{"compound": "lanthanum fluoride", "space_group": "P6_3/m, hexagonal", "system": "La-site Sr (SrLa), 1 of 12 replaced", "method": "r2SCAN meta-GGA", "a-axis length [angstrom]": 6.267, "unit cell dimension c [angstrom]": 3.888, "average of the 9 shortest interatomic distances from the doping site [angstrom]": 2.533, "relative variation of the volume per atom [%]": 0.232}
{"compound": "MgAg2SnSe4", "space_group": "C2", "method": "r2SCAN meta-GGA", "a-axis length [angstrom]": 8.630, "b-axis length [angstrom]": 11.75, "unit cell dimension c [angstrom]": 6.102, "mass density [g/cm^3]": 5.119, "⟨dNN⟩ [angstrom]": 2.583, "average bond length from Sn to its 4 closest atoms [angstrom]": 2.556}
{"compound": "AgGaAl5", "space_group": "P4/mmm", "method": "r2SCAN meta-GGA", "a-axis length [angstrom]": 3.949, "unit cell dimension c [angstrom]": 7.828}
{"compound": "Ga4In3P6As", "space_group": "Cm, monoclinic", "method": "r2SCAN meta-GGA", "a-axis length [angstrom]": 17.54, "b-axis length [angstrom]": 4.005, "unit cell dimension c [angstrom]": 9.837}
{"compound": "NaPS3", "space_group": "P2_1/m, monoclinic", "method": "HSE06 hybrid DFT", "a-axis length [angstrom]": 6.886, "b-axis length [angstrom]": 8.039, "unit cell dimension c [angstrom]": 9.134}
{"compound": "B-V2O5", "space_group": "C2/c", "method": "r2SCAN meta-GGA", "a-axis length [angstrom]": 11.85, "b-axis length [angstrom]": 4.647, "unit cell dimension c [angstrom]": 5.343, "angle β between the conventional lattice vectors a and c [deg]": 103.8, "experiment": "a = 11.964, b = 4.699, c = 5.325 Å (powder, on the paper's own axes)"}
{"compound": "Cu4La4O4SSe3", "space_group": "P4mm, tetragonal", "method": "DFT (PBEsol)", "a-axis length [angstrom]": 5.658, "unit cell dimension c [angstrom]": 8.563}
{"compound": "antiperovskite Rb3AuO", "space_group": "Pm-3m", "system": "N substituting for O, 1 in 7", "method": "r2SCAN meta-GGA", "a-axis length [angstrom]": 5.530, "average of the 6 shortest interatomic distances from the doping site [angstrom]": 2.861, "relative variation of the volume per atom [%]": 1.129}
{"compound": "Ba3Ge2Si2", "space_group": "Immm", "method": "r2SCAN meta-GGA", "a-axis length [angstrom]": 4.193, "b-axis length [angstrom]": 5.091, "unit cell dimension c [angstrom]": 19.28}
{"compound": "AlFe2Ge", "space_group": "Pm-3m, cubic", "method": "r2SCAN meta-GGA", "a-axis length [angstrom]": 5.673}
{"compound": "Te2Se", "space_group": "R3m, rhombohedral", "system": "Se-site P (PSe), 1 of 16 replaced", "method": "r²SCAN+D3(BJ)", "a-axis length [angstrom]": 4.051, "unit cell dimension c [angstrom]": 19.48, "average of the 3 shortest interatomic distances from the doping site [angstrom]": 2.644, "relative variation of the volume per atom [%]": -1.060}
{"compound": "nine-layer rhombohedral barium ruthenate", "system": "O-site N (NO) (site 1 of 2), 1 of 18 replaced", "method": "r2SCAN meta-GGA", "a-axis length [angstrom]": 5.767, "unit cell dimension c [angstrom]": 21.58, "average of the 2 shortest interatomic distances from the doping site [angstrom]": 1.786, "relative variation of the volume per atom [%]": 0.259}